According to DFT-LDA, Sn₃SiO₈ (Pmmm, no. 47) (Pmmm order with 0% unlike pairs) (remark: doubtful: it includes the strain energy of another functional's geometry) has a formation energy of -2.1 eV atom⁻¹.
According to GGA-PBEsol, Sr2AlTaO6 (P4/mmm) has an atomic volume of 12 Å³ per atom.
According to BLYP, L12 PtFe₃ (Pm-3m, no. 221) has a total magnetic moment per atom of 2.1 μB per atom. In the lab, it shows a saturation moment per atom of 2.15 μB.
At the GGA-PBEsol level, Hf₂SrBaO₆ (Fm-3m, no. 225) (remark: doubtful) shows a formation energy of -3.5 eV atom⁻¹.
At the LDA+SOC level, HfTaSiGe (Pmm2) (at 16 GPa) shows a D(E) averaged from about 0.2 eV below to about 0.2 eV above EF of 0.445 states/eV per atom.
At the WC level, AlInCo₄Fe₂ (R-3m, no. 166) shows a maximum local spin moment of 2.768 Bohr magnetons.
At the WC level, NbZr₂N₃ (I4/mmm, no. 139) (+0.5% uniaxial strain along [001]) shows a D(E) averaged from about 0.2 eV below to about 0.2 eV above EF of 0.403 states/eV per atom.
According to r2SCAN meta-GGA, CsBiRe2O8 (P-3m1) (+3% biaxial strain in the (0001) plane) has a strain along the (0001) plane normal of -3.333 %.
According to GGA-PBE, Cr₅B₂P (I4/mcm, no. 140) has an atomic volume of 10 Å³ per atom.
At the PBE+D3(BJ) level, ReWS4 (P-3m1) shows a formation energy of -0.7 eV atom⁻¹.
According to Stillinger-Weber (force field), Cd₅S₄Se (R3m, no. 160) (+1.6% biaxial strain in the (10-10) plane, other dimensions held) has an E_strain of 5.796 meV atom⁻¹ and a direction-averaged in-plane stress σip (positive for tension) of 2.217 GPa.
According to PBE+D3, Ga₄SbAs₂P (P-42m, no. 111) (remark: without LO-TO splitting) has a top zone-centre optical mode of 324 cm^-1.
At the PBE+U level, Cd₆Ag₂Gd₃ (Im-3m, no. 229) shows a maximum local spin moment of 7.120 Bohr magnetons.
At the SevenNet-0 (machine-learned potential) level, Ni₃Fe₅ (C222, no. 21) shows a bulk modulus of 127 GPa.
At the GGA-PBEsol level, ZnS (P6₃mc, no. 186) (+2% biaxial strain in the (0001) plane) shows a mh* (harmonic average over directions) of 0.365 m_e, an E_strain of 6.986 meV atom⁻¹ and a direction-averaged in-plane stress σip (positive for tension) of 3.023 GPa. In the lab, unstrained ZnS (phase not stated) shows a hole mass of 0.57 m_e (average weighted mass).
At the DFT-LDA level, LiH (Fm-3m, no. 225) (+1.5% uniaxial strain along [110]) shows a lowest zone-center optical phonon frequency (negative if imaginary) of 634.5 cm^-1.